First-principles data

When Co5Ga6 in Immm is calculated with r2SCAN, the energy of formation is -0.18 eV/atom.
We ran r2SCAN on Sc$_{4}$Mg$_{3}$Ru in P4/mmm and found that its field gradient Vzz (Ru) is 3.63 ×10²¹ V/m², its field gradient's asymmetry (Ru) is 0.00, its quadrupole coupling size (Ru) is 40.3 MHz and its highest NQR line (Ru) is 12.1 MHz.
When CaLaCu$_{2}$ in P6$_{3}$/mmc is calculated with r2SCAN, the states at the Fermi level per eV per atom of its element (Ca 3d) is 0.57, the states at the Fermi level per eV per atom of its element (La 5d) is 1.74, the states at the Fermi level per eV per atom of its element (La 4f) is 0.13 and the states at the Fermi level per eV per atom of its element (Cu 3d) is 0.12.
When MgMn$_{4}$Si$_{8}$O$_{22}$ in P1 is calculated with r2SCAN+U, the effective density of valence states at 300 K is 2.7e+20 per cm³, the distance to the next valence band of its spin is 1.03 eV and the distance to the valence top of the other spin is 0.59 eV.
We ran r2SCAN+rVV10 on MgSb$_{2}$Se$_{4}$ in C2/m and found that its elastic constant (C44) is 1.8 GPa, its elastic constant (C55) is 6.6 GPa, its elastic constant (C66) is 28.7 GPa, its elastic constant (C15) is 2.0 GPa, its elastic constant (C25) is 2.2 GPa and its elastic constant (C35) is 10.0 GPa.
We ran HSE06 on Ba3Sc2Bi4 in C2/m and found that its computed band gap is 0.19 eV.
We ran r2SCAN+rVV10 on PtNb$_{8}$S$_{20}$ in C2/m and found that its elastic constant (C44) is 26.8 GPa, its elastic constant (C55) is 24.8 GPa, its elastic constant (C66) is 14.7 GPa, its elastic constant (C15) is -17.5 GPa, its elastic constant (C25) is -8.2 GPa and its elastic constant (C35) is -12.9 GPa.
When Sr$_{4}$V$_{2}$O$_{4}$(Se$_{2}$O$_{5}$)(SeO$_{3}$)$_{4}$ in Fdd2 is calculated with HSE06, the computed least direct gap is 4.15 eV and the computed band gap with spin-orbit coupling is 4.14 eV. When it is measured, the band gap is 2.66 eV (powder, UV-vis diffuse reflectance).